Computed values

Formula; Symmetry; System; Theory; Volume [Å³/atom]; experiment
orthorhombic Ru2V; Immm; (100) biaxial strain, ε = -1.6%; OFR2; 13; -
tetragonal AsBa2F2SbZn2; P4mm; -; DFT-r2SCAN; 23; -
hexagonal ScZn3; P63/mmc; -; DFT-PBEsol; 16; -
trigonal Al2As5In4P; P3m1; -; PET-OMAD-S (machine-learned potential); 26; -
SiC; P3m1; -1.5% biaxial strain in the (11-20) plane; Tersoff (force field); 10; unstrained SiC (R3m): volume 10.33 Å³/atom (diffraction)
cubic Al4As3Bi; P-43m; -; DFT-HSE06; 25; -
chalcopyrite zinc germanium diarsenide; -; (110) biaxial strain, ε = +2.4%; DFT-HSE06; 24; unstrained ZnGeAs2 (I-42d): volume 22.40 Å³/atom (diffraction)
tetragonal AlIrRhTa; I-4m2; -; DFT-r2SCAN; 15; -